[DFT (r2SCAN)] InGaSb2 (P3m1), 1 + 1 superlattice: density ρ = 5.543 g/cm3, mean distance to the closest neighbouring atom = 2.710 Å, a = 4.474 Å, unit-cell parameter c = 7.398 Å, In–neighbour distance averaged over the 4 closest atoms = 2.801 Å, Ga–neighbour distance averaged over the 4 closest atoms = 2.704 Å
[DFT (PBEsol)] SnGeC2 (P-4m2): density ρ = 6.468 g/cm3, mean distance to the closest neighbouring atom = 2.046 Å, a = 3.385 Å, unit-cell parameter c = 4.827 Å, Ge–neighbour distance averaged over the 4 closest atoms = 2.010 Å
[DFT (r2SCAN)] ThNCl (P4/nmm): density ρ = 7.977 g/cm3, mean distance to the closest neighbouring atom = 2.636 Å, a = 4.089 Å, unit-cell parameter c = 7.010 Å, Cl–neighbour distance averaged over the 18 closest atoms = 3.511 Å [experiment: a = 4.097, c = 6.895 Å]
[DFT (r2SCAN)] Nb2CN (P-6m2), 4 + 4 superlattice: density ρ = 7.851 g/cm3, mean distance to the closest neighbouring atom = 2.229 Å, a = 3.005 Å, unit-cell parameter c = 22.92 Å, N–neighbour distance averaged over the 6 closest atoms = 2.251 Å, C–neighbour distance averaged over the 6 closest atoms = 2.249 Å
[DFT (r2SCAN)] SnPbCSi (Pmm2), 3 + 3 superlattice: density ρ = 6.700 g/cm3, mean distance to the closest neighbouring atom = 2.377 Å, a = 3.997 Å, b = 11.93 Å, unit-cell parameter c = 5.709 Å, Sn–neighbour distance averaged over the 4 closest atoms = 2.420 Å
[DFT (PBEsol)] LaScTaNbO8 (Cm), 1 + 1 superlattice: density ρ = 6.116 g/cm3, mean distance to the closest neighbouring atom = 1.968 Å, a = 14.94 Å, b = 3.882 Å, unit-cell parameter c = 5.497 Å, conventional unit cell angle β = 94.20 degrees
[DFT (PBE)] InGaAl2N4 (Pm), 2 + 2 superlattice: density ρ = 5.027 g/cm3, mean distance to the closest neighbouring atom = 1.936 Å, a = 5.687 Å, b = 3.248 Å, unit-cell parameter c = 10.54 Å, conventional unit cell angle β = 90.13 degrees
[DFT (PBE)] SnGe2 (Imma): density ρ = 5.254 g/cm3, mean distance to the closest neighbouring atom = 2.566 Å, a = 4.256 Å, b = 12.88 Å, unit-cell parameter c = 6.088 Å, Ge–neighbour distance averaged over the 4 closest atoms = 2.572 Å